NbMoGe2Si2 (Pm), +0.75% biaxial strain in the (001) plane; PBE; density of states within about 0.4 eV of the Fermi level 0.350 states/eV per atom; energy relative to the unstrained cell 1.803 meV/atom; mean in-plane stress, positive in tension 2.419 GPa
AgCu2In (P4/mmm, No. 123); PBE; bulk modulus 100 GPa
Co2Au2In3Al3 (Pm, No. 6), +2.4% (001) biaxial strain, out-of-plane dimension fixed; LDA (remark: doubtful); density of states within about 0.2 eV of the Fermi level 0.363 states/eV per atom
Ga3AlP3As (Cm, No. 8), +2% biaxial strain parallel to (001); PBE; calculated band gap 1.07 eV
Ag2GaAlS4 (C2, No. 5); PET-MAD-S 1.6 (machine-learned potential); volume 21.4 Å³/atom
rock-salt CrN (Fm-3m); HSE06 (remark: not the ground state); largest spin moment on one atom 2.891 μB; vs lab value: ordered moment 2.4 μB (for Cr, in the orthorhombic phase below the Néel point, by neutron diffraction)
Cu5NiSn2 (Pmm2, No. 25), ε = +2.4% along [001], all other strain components zero; r2SCAN (remark: doubtful); energy relative to the unstrained cell 3.511 meV/atom
K3NaFeCl6 (R-3m); PBEsol; net magnetic moment 0.36 μB/atom